Sr2AuGe2 (C2/m), interstitial Zn by DFT-r2SCAN → net cell magnetic moment change ΔM for one added Zn atom 0.00 μB
AcPtAl (Pnma) by DFT-r2SCAN → bulk modulus 62 GPa
CuAsTe(010) surface (Pnma) by DFT-r2SCAN → surface energy σ 0.4 J/m2
KGe3P3 (Pmc21) by DFT-r2SCAN → ρ 3.23 g/cm³, formation energy with respect to competing phases -3 meV atom⁻¹, E_coh per atom 3.49 eV per atom
VMgO3 (P-1) by r2SCAN+U → volume per atom 10 Å³/atom; vs measured: VMgO3 (Cmmm): volume 13.88 Å³/atom (diffraction)
In2C3N6 (R-3c), interstitial copper atom by r2SCAN, against HSE06's band edges → position of the defect's donor level below E_CBM 0.06 eV, acceptor level above the VBM 3.30 eV, deepest defect level measured from the nearest band edge 0.95 eV
Bi3YO6(111) surface (Ia-3) by DFT-r2SCAN → surface energy σ 0.3 J/m2
Dy4Se7 (Pc) by DFT-HSE06 (remark: 4f levels left out) → computed band gap 0.0 eV